Simulation summary

* WNbCN in Pmma, No. 51: DFT (PBEsol) electronic DOS in a window of about ±0.2 eV centered on the Fermi energy 0.243 states/eV per atom
* PbSO4 in Pmn2_1, No. 31: DFT (PBE) bulk modulus B_0 31 GPa [lab value: PbSO4 (Pnma): bulk modulus = 59 GPa (synchrotron X-ray diffraction in a diamond anvil cell)]
* zinc-blende VN: r2SCAN meta-GGA crystal density 5.025 g cm⁻³, mean distance to the closest neighbouring atom 1.910 Å, unit cell dimension a 4.411 Å, minimum pair distance r_min around V sites 1.910 Å [lab value: VN (cubic, Fm-3m): density = 6.11 g/cm³]
* Hf2ZrSSe5 in P3m1: DFT-LDA cell volume per atom 23.0 Å^3/atom
* PbZr4Hf3 in Pmm2, No. 25: MACE-MPA-0 (machine-learned potential) lowest zone-centre optic mode frequency (negative when imaginary) 43.22 1/cm
* ordered Ga0.5Al0.5N in P3m1, No. 156, +1% equibiaxial strain in (0001): GLLB-SC m_h* (harmonic average over directions) 0.598 m_0
* rock-salt LaS in Fm-3m: MACE-MPA-0 (machine-learned potential) G_H 39.33 GPa, polycrystalline Young's modulus (Hill) 101.6 GPa, elastic stiffness constant C11 187.8 GPa, elastic stiffness constant C12 28.07 GPa, elastic stiffness constant C44 23.44 GPa, Poisson's ratio (Voigt–Reuss–Hill average) 0.292
* V2ZnO6 in C2, No. 5: DFT (PBE) m_e* 3.59 m_0
* Ba2PbBi2 in Cmc21: PET-OMat-S (machine-learned potential) E_f -0.66 eV atom⁻¹
* PtLi2P2O7 in Imma, No. 74: DFT (PBE) (remark: doubtful) m_h* (harmonic average over directions) 0.703 m_0
* ordered Zn0.5Hg0.5Te in P3m1, No. 156: vdW-DF-cx E_f -0.18 eV atom⁻¹
* MoTiCaO6 in P312, No. 149, under uniaxial strain of +2% in the [0001] direction, other dimensions fixed: r2SCAN meta-GGA mean distance to the closest neighbouring atom 1.978 Å, shortest Mo–neighbor distance in the first coordination shell 1.918 Å, longest Mo–neighbour distance in the first coordination sphere 1.918 Å